Calculations on MgNbRuAl in F-43m with WC yield a computed smallest direct gap of 0.958 eV.

Calculations on the (010) surface of Pb3CdSnTe5 in Cm (6.7 Å film) with DFT-HSE06 yield a computed smallest direct gap of 0.911 eV.

Calculations on CdSiN₂(010) surface in Pna2₁, No. 33 (6.7 Å film) with HISS yield a computed smallest direct gap of 3.607 eV.

With HSE06+D3(BJ), we obtain for a two-dimensional crystal of SbP in R3m, No. 160 (1 layer) a computed smallest direct gap of 2.742 eV.

With HISS, we obtain for a two-dimensional crystal of SiP in R3̄m, No. 166 (2 layers) a computed smallest direct gap of 3.170 eV. When bulk SiP (Cmc21) is measured, the band gap is 1.71 eV.

Calculations on a sheet of PH4I in P4/nmm (3 layers) with HSE06+D3 yield a computed smallest direct gap of 4.106 eV.

Calculations on ordered Sn₀.₅Ge₀.₅Se₂(101) surface in P4̄2c, No. 112 (5.0 Å film) with DFT-HSE06 yield a computed smallest direct gap of 2.550 eV.

Calculations on CsAuH₃(100) surface in I4/mmm, No. 139 (6.2 Å film) with DFT-PBEsol yield a computed smallest direct gap of 3.017 eV.

Calculations on Na₄GaI₅(110) surface in C2/m, No. 12 (8.6 Å film) with DFT-HSE06 yield a computed smallest direct gap of 3.848 eV.

Calculations on a two-dimensional crystal of InS in R3̄m, No. 166 (3 layers) with r2SCAN+D3(BJ)-ATM+SOC yield a computed smallest direct gap of 1.557 eV. Experimentally, bulk InS (β, orthorhombic) has a smallest direct gap of 2.58 eV.

Calculations on ordered K₀.₂Na₀.₈I(100) surface in Immm, No. 71 (4.6 Å film) with DFT-HSE06 yield a computed smallest direct gap of 4.463 eV.

With DFT-r2SCAN, we obtain for a (11-20) film of SrAlSiH (about 8 Å thick, with Br for the outermost H) a computed smallest direct gap of 1.149 eV.